| crystal | space group | case | experiment | theory | remark | result |
|---|---|---|---|---|---|---|
| beta-stannous selenide | - | - | SnSe (orthorhombic (GeS-type, Pnma)): smallest direct gap = 1.07 eV (single crystal, 20 K, photoreflectance) | r2SCAN meta-GGA | - | calculated minimum direct band gap 0.546 eV |
| RbBaI3 | Pnma | - | - | PET-OMAD-S+D3(BJ) (machine-learned potential) | without LO-TO splitting | ω_max(Γ) 128 cm^-1 |
| ordered CuIn0.5Al0.5O2 | P-3m1 | in the unit cell of Cu2InGaO4 | - | WC | - | elastic stiffness coefficient c33 367.3 GPa; elastic stiffness coefficient c44 21.31 GPa; isotropic Poisson ratio (VRH) 0.348; polycrystalline longitudinal elastic wave velocity vl 5.671 km/s; transverse elastic wave velocity in the polycrystal 2.736 km/s; Debye characteristic temperature from elastic data 394.7 K |
| CrTiCN | Pm | - | - | r2SCAN meta-GGA | - | max. atomic spin moment ms 2.456 μB |